{"compound": "TiTaC₂", "space_group": "Pmm2, no. 25", "system": "V_Ti×, 32 atoms/cell", "method": "DFT (PBE)", "remark": "doubtful", "average DOS within approximately ±0.4 eV of the Fermi level [states/eV per atom]": 0.479}
{"compound": "alpha-PbO2-type titanium dioxide", "system": "(001) surface plane, slab thickness = 9.8 Å", "method": "DFT (PBEsol)", "ionization energy [eV]": 7.02, "lab value": "TiO2 (P42/mnm): ionisation energy = 7.57 eV (single crystal, (001) face, UPS work function plus XPS valence-band edge)"}
{"compound": "In4Al2P3Sb3", "space_group": "P3m1", "system": "Si substituting for Al (next to 4 Sb), 1 in 6", "method": "DFT (PBEsol)", "calculated energy separation between the highest filled and lowest empty states [eV]": 0.000}
{"compound": "Ta₃WO₈", "space_group": "C2/m, no. 12", "method": "DFT (PBEsol)", "formation energy from the elements [eV/atom]": -2.49}
{"compound": "TiNiSi4", "space_group": "R-3m", "system": "(11-20) surface, 3.6 Å film", "method": "DFT (PBEsol)", "specific surface energy [J/m^2]": 1.65}
{"compound": "Zn₆Te₅Se", "space_group": "P-4m2, no. 115", "method": "PET-OMAD-S (machine-learned potential)", "elastic modulus C44 [GPa]": 31.38, "max. Γ phonon freq. (computed cell) [cm⁻¹]": 211.2}
{"compound": "ordered Nb₀.₅Ta₀.₅Mo", "space_group": "Fm-3m, no. 225", "system": "(110) surface plane, slab thickness = 6.8 Å", "method": "WC", "remark": "doubtful: it includes the strain energy of another functional's geometry", "specific surface energy [J/m^2]": 2.98}
{"compound": "InGaPAs", "space_group": "R3m", "method": "HSE06 hybrid DFT", "calculated energy gap [eV]": 0.87}
{"compound": "ordered Hf₀.₁₂₅Ti₀.₈₇₅Si", "space_group": "Pm, no. 6", "system": "Hᵢ×, 32 atoms/cell", "method": "r2SCAN meta-GGA", "max. displacement of host atoms [Å]": 0.060}
{"compound": "ScTaN₂", "space_group": "P6₃/mmc, no. 194", "method": "DFT (PBE)", "average DOS within approximately ±0.4 eV of the Fermi level [states/eV per atom]": 0.039}
{"compound": "LuSc₃Ga₂Al₂O₁₂", "space_group": "R3, no. 146", "method": "DFT (PBE)", "remark": "doubtful: the cell and its end members may not have kept one structure", "ΔH_mix relative to Lu₂GaAlO₆ (R3) and Sc₂GaAlO₆ (R3) [meV per atom]": 3.582}
{"compound": "boron nitride", "system": "2D slab", "method": "rSCAN", "ionization energy [eV]": 6.09}
{"compound": "SrEuTi₂O₆", "space_group": "Fm-3m, no. 225", "method": "SevenNet-l3i5 (machine-learned potential)", "atomic volume [Å³ per atom]": 12.2}
{"compound": "tantalum pentoxide", "space_group": "Cmmm, no. 65", "system": "(010) surface plane, slab thickness = 19.7 Å", "method": "HSE06@PBE", "ionization energy [eV]": 6.84}
{"compound": "NiCu₅", "space_group": "P4/mmm, no. 123", "system": "(110) surface plane, slab thickness = 7.1 Å", "method": "rSCAN", "remark": "doubtful", "average DOS within approximately ±0.2 eV of the Fermi level [states/eV per atom]": 0.440}
{"compound": "černýite (copper cadmium tin sulfide)", "system": "Snᵢ×, 32-atom supercell, elemental reference states", "method": "DFT (PBEsol)", "formation energy E_f [eV]": 2.20}
{"compound": "BaGaSn₄", "space_group": "P3m1, no. 156", "method": "r2SCAN meta-GGA", "remark": "doubtful", "average DOS within approximately ±0.4 eV of the Fermi level [states/eV per atom]": 0.431, "ΔH_mix relative to BaSn₅ (P6/mmm) and BaGa₅ (P6/mmm) [meV per atom]": 27.29}
{"compound": "Au₅Sn", "space_group": "R32, no. 155", "system": "V_Au× (next to 9 Au and 3 Sn), 24 atoms/cell", "method": "DFT (PBEsol)", "average DOS within approximately ±0.4 eV of the Fermi level [states/eV per atom]": 0.291}
{"compound": "C15 NbCr₂", "system": "Mn_Cr, site fraction 1/16", "method": "DFT-LDA", "remark": "doubtful", "average DOS within approximately ±0.4 eV of the Fermi level [states/eV per atom]": 1.126}
{"compound": "β-CoGa", "system": "(110) surface plane, slab thickness = 6.1 Å", "method": "DFT (PBE)", "specific surface energy [J/m^2]": 1.48}
{"compound": "ordered Hf₀.₂₅Zr₀.₇₅N", "space_group": "Cmmm, no. 65", "method": "r2SCAN meta-GGA", "average DOS within approximately ±0.4 eV of the Fermi level [states/eV per atom]": 0.318}
{"compound": "WC-type tantalum carbide", "system": "(11-20) surface plane, slab thickness = 6.0 Å", "method": "RPBE", "average DOS within approximately ±0.2 eV of the Fermi level [states/eV per atom]": 0.444}
{"compound": "LiCaZr₂Pt₁₂", "space_group": "I4/mmm, no. 139", "method": "DFT (PBE)", "atomic volume [Å³ per atom]": 16.2}
{"compound": "barium zirconate", "space_group": "P4/mmm, no. 123", "system": "V_Ba×, biaxially strained by +1.5% in the (001) plane, supercell of 30 atoms, pure-element chemical potentials", "method": "SevenNet-0 (machine-learned potential)", "formation energy E_f [eV]": 8.01}